First-principles data

γ-GeSe (P6_3mc, No. 186) / r²SCAN+D4, averaged at 300 K / mean hole mass 0.54 mₑ
Ba2SrAsN (Cmcm, No. 63) / a calculation of effective masses (r²SCAN on HSE06's structure, without spin-orbit coupling) / mean hole mass 0.35 mₑ / density-of-states mass of the electrons 0.50 mₑ / electron mass in the lightest direction 0.19 mₑ / electron mass in the heaviest direction 0.92 mₑ / electrons' distance to the next band at their edge 0.17 eV / density-of-states mass of the holes 0.37 mₑ
ZnWO2Cl4 (I-4m2, No. 119) / r²SCAN+D4, averaged at 300 K / mean hole mass 3.14 mₑ
CaY2H4O2 (I4/mmm) / r²SCAN, averaged at 300 K / mean hole mass 0.43 mₑ
BeZrN2 (P3m1, No. 156) / r²SCAN, averaged at 300 K / mean hole mass 0.57 mₑ
Tl2WO4 (P-3m1) / r²SCAN, averaged at 300 K / mean hole mass 2.35 mₑ
PdGeS3 (Pmma) / r²SCAN+rVV10, averaged at 300 K / mean hole mass 0.78 mₑ
Ca2CuZn2P3 (P6_3/mmc, No. 194) / r²SCAN, averaged at 300 K / mean hole mass 0.33 mₑ
KMnAs (P4/nmm) / r²SCAN+rVV10, averaged at 300 K / mean hole mass 0.74 mₑ
InTeBr (Pnnm) / r²SCAN+rVV10, averaged at 300 K / mean hole mass 1.08 mₑ
HgCd(CO3)2 (P2, No. 3) / r²SCAN, averaged at 300 K / mean hole mass 2.43 mₑ
CaHI (P4/nmm, No. 129) / a calculation of effective masses (r²SCAN on HSE06+D3's structure, without spin-orbit coupling) / mean hole mass 0.67 mₑ / density-of-states mass of the electrons 0.80 mₑ / electron mass in the lightest direction 0.40 mₑ / electron mass in the heaviest direction 0.57 mₑ / electrons' distance to the next band at their edge 0.00 eV / density-of-states mass of the holes 0.95 mₑ
SrBeO2 (Cmce) / r²SCAN, averaged at 300 K / mean hole mass 1.93 mₑ
Ge2Te3I4 (P-3m1) / r²SCAN+D4, averaged at 300 K / mean hole mass 0.88 mₑ
InTe (R-3m) / r²SCAN, averaged at 300 K / mean hole mass 0.29 mₑ; vs experimental value: InTe (tetragonal, I4/mcm): hole mass 0.26 m_e
corundum-type Cr2O3 / r²SCAN+U+rVV10, averaged at 300 K / mean hole mass 5.32 mₑ
zincblende SrO / a calculation of effective masses (r²SCAN on HSE06's structure, without spin-orbit coupling) / mean hole mass 2.82 mₑ / density-of-states mass of the electrons 0.41 mₑ / electron mass in the lightest direction 0.41 mₑ / electron mass in the heaviest direction 0.41 mₑ / electrons' distance to the next band at their edge 5.00 eV / density-of-states mass of the holes 17.34 mₑ; vs experimental value: SrO (Fm-3m): electron mass 0.77 m_e (polaron, Hall mobility)
NaCaSb (Pnma) / a calculation of effective masses (r²SCAN on HSE06+D3's structure, without spin-orbit coupling) / mean hole mass 0.54 mₑ / density-of-states mass of the electrons 1.61 mₑ / electron mass in the lightest direction 0.40 mₑ / electron mass in the heaviest direction 2.31 mₑ / electrons' distance to the next band at their edge 0.00 eV / density-of-states mass of the holes 0.71 mₑ
LiHg2S2I (Cmc2_1, No. 36) / r²SCAN, averaged at 300 K / mean hole mass 0.577 mₑ
BaSrGeO4 (Pnma) / r²SCAN, averaged at 300 K / mean hole mass 4.28 mₑ
BaPbSn2O6 (Imm2) / a calculation of effective masses (r²SCAN on HSE06's structure, without spin-orbit coupling) / mean hole mass 2.14 mₑ / density-of-states mass of the electrons 0.27 mₑ / electron mass in the lightest direction 0.27 mₑ / electron mass in the heaviest direction 0.28 mₑ / electrons' distance to the next band at their edge 4.59 eV / density-of-states mass of the holes 6.44 mₑ
Bi2IBr (C2/m) / r²SCAN+rVV10, averaged at 300 K / mean hole mass 0.48 mₑ
TlSbSe2 (C2/c) / r²SCAN, averaged at 300 K / mean hole mass 0.62 mₑ
Tl3SbS3 (R3m, No. 160) / r²SCAN, averaged at 300 K / mean hole mass 0.87 mₑ; vs experimental value: hole mass 0.196 m_e (light holes, 10 K, from exciton line shapes in wavelength-modulated reflection)